First-principles data

(110)-oriented ordered RbCl₀.₈I₀.₂ surface (space group C2/m), 13.4 Å film / PBEsol / calculated minimum vertical band gap 3.834 eV
BiNbO₄ (bismuth niobate) (space group C2/c), (010)-oriented surface, 5.6 Å film / PBEsol / surface energy per unit area 0.9 J/m2
CaHfO₃ (calcium hafnate) (space group R-3), (11-20)-oriented surface, 8.3 Å film / LDA (remark: doubtful: it includes the strain energy of another functional's geometry) / surface energy per unit area 1.5 J/m2
β1-Cu3Al (space group Fm-3m), Mn substituting for Al, 1 in 8 / r2SCAN+rVV10 / DOS within ~0.4 eV of E_F 0.274 states/eV per atom / degree of spin polarisation around E_F -5.57 % / total spin moment m_s of the cell 4.367 μB / maximum local spin moment 4.073 μB
Sr₄Zn₃Ga (space group Pmm2), neutral vacant Zn site (VZn) (site 3 of 3), 32-atom cell, from the pure elements / PBEsol / E_f 0.7 eV
CuSiO₃ (copper metasilicate) (space group Pmma) / GW (G₀W₀@HSE06) (remark: not the ground state; doubtful) / calculated largest energy gap near the Fermi level 6.162 eV [experiment: CuSiO3 (dehydrated dioptase, R-3): band gap 3.52 eV (powder, 300 K, UV-VIS reflectance)]
Nb₆WCN₆ (space group Cm), N-site P (PN) (site 3 of 6), 1 in 12 / HISS / DOS within ~0.4 eV of E_F 0.048 states/eV per atom
ordered Sr₀.₇₅Ca₀.₂₅S (space group P4/mmm), S-site P (PS) (next to 6 Sr), 1 in 16 / HSE06 / total spin moment m_s of the cell 1 μB / maximum local spin moment 0.665 μB
(0001)-oriented corundum-type gallium oxide surface, 9.0 Å film / r2SCAN+D3(BJ) / E_vac − E_VBM 7.1 eV
(11-20)-oriented ordered Sn₀.₂₅Ge₀.₇₅Se₀.₇₅Te₀.₂₅ surface (space group R3m), 8.1 Å film / r2SCAN / E_vac − E_VBM 5.0 eV
PdSnSe₃ (space group P2₁/m) / r2SCAN+D3(BJ) / atomic volume 23 A^3/atom
HfMnPd₆ (space group P6₃/mmc) / r2SCAN / DOS within ~0.4 eV of E_F 0.670 states/eV per atom / degree of spin polarisation around E_F 3.31 % / maximum local spin moment 4.103 μB
InAl₅PAs₅ (space group Cm) / GFN1-xTB (tight binding) / bulk modulus K 66 GPa
Ta₃W₂Al₆ (space group Cmmm) / r2SCAN / DOS within ~0.4 eV of E_F 0.451 states/eV per atom
roquesite (copper indium sulfide), In-site Fe (FeIn), 1 in 8 / SOGGA11 (remark: doubtful: the moment doesn't fit the electron count, so bands are partly filled on this k-mesh) / total spin moment m_s of the cell 4.858 μB / maximum local spin moment 3.381 μB
Ta8Ag (space group C2/m) / EAM (force field) / atomic volume 18 A^3/atom